Formula & Space group & Case & Functional & Remark & Result & experimental value \\
\hline
chalcopyrite-type ZnGeP$_{2}$ & - & - & HSE06@PBE & - & calculated min. direct gap 2.031 eV & smallest direct gap = 2.34 eV (300 K, reflectance spectra) \\
HfSiSe & P4/nmm & on the lattice of HfSiS & PBEsol & doubtful: differences from other cells or methods may come from unequal k-meshes, smearings or other settings; without LO-TO splitting & top zone-centre optical mode 384 cm^-1 & - \\
Ge$_{8}$S$_{2}$Se$_{5}$Te & Pm, no. 6 & +2% uniaxial strain along [100] & HSE06@PBE & - & calculated energy gap 1.19 eV & - \\
YScTi2O7 & C2 & +2% uniaxial strain along [100], other dimensions held & PBEsol & - & hole effective mass (harmonic mean over directions) 1.732 m0; energy relative to the unstrained structure 3.597 meV/atom; σ$_{uniaxial}$ (tensile > 0) 4.460 GPa & - \\
CoCuGe2 & Pmn21 & - & PBEsol & - & distance from Ge to its farthest first-shell neighbor 2.838 angstrom & - \\
Hf$_{5}$NbN$_{6}$ & P-3m1, no. 164 & -0.5% biaxial strain in the (0001) plane & r2SCAN & - & unit-cell edge length a 3.165 angstrom; c-axis length 15.63 angstrom; density 13.09 g/cm^3; mean NN distance 2.233 angstrom; shortest N–neighbor distance in the first coordination shell 2.197 angstrom; distance from N to its farthest first-shell neighbor 2.261 angstrom & - \\
Sc2AlN3 & P-3m1 & +3% uniaxial strain along [1-100], other dimensions held & MACE-MPA-0 (machine-learned potential) & - & energy relative to the unstrained structure 11.82 meV/atom; σ$_{uniaxial}$ (tensile > 0) 11.71 GPa & - \\
In$_{6}$WO$_{12}$ & R-3, no. 148 & - & PBEsol & - & atomic volume 12.4 A^3/atom & volume = 12.19 Å³/atom (diffraction) \\
Hf$_{3}$Nb$_{2}$O$_{10}$ & I4/mmm, no. 139 & -2.4% biaxial strain in the (001) plane & PBEsol & - & calculated energy gap 0.00 eV & - \\
zinc-blende SnGe & - & +3% biaxial strain in the (001) plane, other dimensions held & LDA & - & calculated energy gap 0.00 eV & - \\
monoclinic VNaP2S7 & C2 & - & HSE06 & - & calculated energy gap 2.39 eV & - \\
Pb$_{2}$HfSnO$_{6}$ & Amm2, no. 38 & - & MACE-MPA-0+D3(BJ) (machine-learned potential) & - & atomic volume 14.1 A^3/atom & - \\
Mg$_{3}$InAlO$_{6}$ & R3m, no. 160 & - & SevenNet-l3i5 (machine-learned potential) & - & lowest zone-center optical phonon frequency (negative if imaginary) 63.81 cm^-1 & - \\
HfSnS$_{3}$Se & - & freestanding sheet & r2SCAN & doubtful & E$_{vac}$ − E$_{CBM}$ 6.14 eV & - \\
LuGaO$_{3}$ & R3c, no. 161 & - & PBE & - & lowest zone-center optical phonon frequency (negative if imaginary) 120.0 cm^-1 & - \\
HfZr$_{2}$TiO$_{8}$ & P-42m, no. 111 & at 10 GPa & PBE+U & - & atomic volume 10.6 A^3/atom & - \\
HfSi$_{2}$ & Immm, no. 71 & - & PBEsol & - & N(E) within ~0.2 eV of E$_{F}$ 0.558 states/eV per atom; mean carrier speed at the Fermi energy 5.795 10⁵ m/s & - \\
HfZr$_{2}$CN$_{2}$ & C2/m, no. 12 & +1% biaxial strain in the (001) plane, other dimensions held & PBE & - & N(E) within ~0.4 eV of E$_{F}$ 0.279 states/eV per atom & - \\
WNbCN & P4/mmm & - & PBEsol & - & formation energy from the elements -0.37 eV/atom & - \\
Nb$_{2}$O$_{5}$ & Pmmn, no. 59 & -3% biaxial strain in the (010) plane & PET-OMat-S (machine-learned potential) & - & atomic volume 14.2 A^3/atom & unstrained Nb2O5 (C2/c): volume = 11.91 Å³/atom (diffraction) \\
Na$_{5}$AgMn$_{3}$O$_{6}$ & C2/c, no. 15 & - & PBE+U & - & formation energy from the elements -1.55 eV/atom & - \\
NaAgBr$_{2}$ & P3m1, no. 156 & - & vdW-DF2 & - & electron effective mass m* 0.30 m0 & - \\
Zr$_{3}$SiO$_{8}$ & Immm, no. 71 & - & rigid-ion Morse (force field) & - & atomic volume 11.7 A^3/atom & - \\
SrCaZr$_{2}$O$_{6}$ & Cmmm, no. 65 & - & PBEsol & doubtful & hole effective mass (harmonic mean over directions) 1.259 m0 & - \\